First-principles data

Formula & Symmetry & System & Functional & Volume [Å³/atom] & experiment \\
\hline
ordered Hf0.5Ti0.5As0.5P0.5 & P63mc & - & DFT (r2SCAN) & 17.5 & - \\
Hg2Pb5S4Se3 & R3m & - & DFT-LDA & 24.2 & - \\
LiNbOsGe & F-43m & - & hybrid DFT (HSE06) & 14.1 & - \\
YGa4ScN6 & P3m1 & - & DFT (r2SCAN) & 12.9 & - \\
SnZrGe2O7 & C2 & - & DFT (PBEsol) & 13.7 & - \\
PtAu2 & I4/mmm & - & DFT (PBEsol) & 16.3 & - \\
ordered Mg0.5Cd0.25Zn0.25O & R-3m & at p = 15 GPa & N12 & 9.4 & - \\
AgAlS2 & P3m1 & - & hybrid DFT (HSE06) & 18.4 & volume = 18.14 Å³/atom (diffraction) \\